DFT results

| crystal | symmetry | case | measured | functional | remark | calculated VBM–CBM gap [eV] |
|---|---|---|---|---|---|---|
| cubic B1 Cs1 H4 (001) | #216 | 3.6 Å film | - | HISS | - | 6.85 |
| tetragonal Ag3 Au4 Pd1 (100) | #139 | 10.1 Å film | - | HSE12s | - | 0.00 |
| tetragonal Pt2 Th1 (001) | #139 | 14.3 Å film | bulk Pt2 Th1 (I4/mmm): band gap 0 eV (metallic, no gap) | LDA | - | 0.00 |
| rhombohedral Br4 H4 O1 S3 Zr4 | #160 | - | - | HSE06+D3 | - | 3.17 |
| monoclinic Al2 Cu2 Ni1 (010) | #8 | 7.1 Å film | - | HSE06 | - | 0.00 |
| orthorhombic ordered ZrI2.5Br0.5 | #38 | - | - | HSE06+D3(BJ) | - | 0.70 |
| orthorhombic As2 Ba1 Mg1 Sr1 (100) | #36 | 6.8 Å film | - | PBEsol | - | 0.20 |
| monoclinic As2 K1 | #12 | - | - | HISS | - | 1.38 |
| rhombohedral S3 V2 (11-20) | #167 | 8.4 Å film | - | r2SCAN | - | 0.00 |
| SrAu2AgZn2 | P-3m1 | (10-10) surface, 7.7 Å film | - | HSE06 | - | 0.00 |
| MgV2Cl6 | C2/m | - | - | HSE06+D3(BJ) | not the ground state | 4.08 |
| tetragonal Mn1 Pt2 Zr1 (100) | #139 | 8.0 Å film | - | LDA | - | 0.00 |
| WSTe | Pmma | - | - | LDA | - | 0.75 |
| AgGaSTe | I212121 | - | - | HSE06 | - | 1.56 |
| SiTe | Cmc21 | sheet, 1 layer | bulk SiTe (amorphous): optical gap 1.24 eV (mobility edge to mobility edge transition, pump-probe reflectivity) | HISS+SOC | - | 1.43 |
| orthorhombic Ba1 Ni1 O2 (100) | #63 | 11.3 Å film | - | HSE06 | - | 1.86 |